| Formula | Space group | System | Theory | Remark | Result | experiment |
|---|---|---|---|---|---|---|
| SnSi5C6 | P3m1 | pressurized to 6 GPa | GFN1-xTB (tight binding) | - | hole mass (harmonic mean over directions) 1.238 m_e | - |
| GaAl2N3 | P3m1 | - | MACE-MPA-0 (machine-learned potential) | - | volume 11.0 Å³/atom | - |
| In3GaSe3S | P3m1 | -1.6% biaxial strain parallel to (0001) | HSE06@PBE | - | calculated band gap 1.39 eV | - |
| WMoSSe3 | P3m1 | -1% uniaxial strain along [11-20] | GW (G₀W₀@LDA) | doubtful | calculated band gap 1.08 eV | - |
| ScAlN2 | P3m1 | ε_[11-20] = -2.4%, uniaxial | DFT-PBEsol | - | mean transverse strain 0.883 % | - |
| Ge3Si3N8 | R3 | - | DFT-PBE | doubtful: it includes the strain energy of another functional's geometry | formation energy -0.41 eV/atom | - |
| SiGe | P3m1 | - | DFT-PBEsol | - | bulk modulus 82 GPa | - |
| ZnSnO2 | P4mm | - | rVV10 | - | elastic constant C11 92.10 GPa; elastic constant C12 85.72 GPa; elastic constant C13 12.37 GPa; elastic constant C33 20.41 GPa; elastic constant C44 -3.73 GPa | - |
| Mg3CdO4 | Pm-3m | +2% biaxial strain parallel to (001) | DFT-PBEsol | without LO-TO splitting | highest zone-center phonon 602 cm-1 | - |
| In2Ga3Al3N8 | Pm | - | mBJ | - | electron effective mass 0.28 m_e | - |
| columbite titanium dioxide | - | +3% biaxial strain parallel to (010) | DFT-PBE | doubtful | electron effective mass 1.88 m_e | unstrained TiO2 (anatase, I41/amd): electron mass 1 m_e (approximate) |
| In5N2P3 | Cm | -3% biaxial strain parallel to (11-20) | DFT (r2SCAN) | - | longest distance from P to its first shell of neighbours 2.503 Å; strain normal to the (11-20) plane 2.624 % | - |
| K2TaNbO6 | P4/mmm | +2.4% uniaxial strain along [001], other dimensions held | DFT-PBE | - | mean distance to the nearest neighbour 2.189 Å; shortest distance from Nb to its first shell of neighbours 2.013 Å; longest distance from Nb to its first shell of neighbours 2.063 Å | - |
| ErS | P63/mmc | - | DFT-PBE | - | volume 22.3 Å³/atom | ErS (Fm-3m): volume 20.15 Å³/atom (diffraction) |
| NaLiSe2 | P-6m2 | - | DFT (r2SCAN) | - | hole mass (harmonic mean over directions) 1.341 m_e; energy relative to the P63/mmc order -10.37 meV/atom | - |
| AgAlSSe | R3m | - | revPBE+D3(BJ) | doubtful | elastic constant C44 4.86 GPa; Poisson's ratio (Hill average) 0.436; longitudinal speed of sound in a polycrystal 3.914 km/s; transverse speed of sound in a polycrystal 1.316 km/s; elastic Debye temperature 157.5 K | - |